With optB88-vdW, we obtain for As1 Bi2 Sc4 Te1 (Cmmm) a density of states within about 0.2 eV of the Fermi level of 0.397 states/eV per atom. Calculations on Ca1 Cd1 O1 Te1 (P6₃mc) with HSE06 hybrid DFT yield an elastic constant C13 of 33.28 GPa, an elastic constant C33 of 79.13 GPa, an elastic constant C44 of 22.67 GPa, a Poisson's ratio (Hill average) of 0.302, a longitudinal speed of sound in a polycrystal of 3.970 km/s and a transverse speed of sound in a polycrystal of 2.114 km/s. In experiments on MgZnO2 (alloy, P63mc), the band gap is 4.5 eV (film). With MS1, we obtain for MgZnO2 (Cmmm) (-1.5% biaxial strain in the (001) plane) a calculated smallest direct gap of 2.401 eV. Calculations on CsK2Cu3As2 (R-3m) with r2SCAN meta-GGA yield a volume of 26.0 Å³/atom. Calculations on B5NAs4 (Imm2) with TM (remark: doubtful: it includes the strain energy of another functional's geometry) yield a formation energy of 0.02 eV/atom. With mBEEF, we obtain for As1 Na1 Zn1 (P6̄m2) a volume of 22.4 Å³/atom. Calculations on Cl6 Rb2 S1 (Fm3̄m) (uniaxial [111] strain of +1%, laterally clamped) with r2SCAN meta-GGA yield a calculated smallest direct gap of 2.531 eV. Calculations on Ge1 Se5 Sr4 (I4) with DFT (PBEsol) yield an elastic Debye temperature of 255.1 K.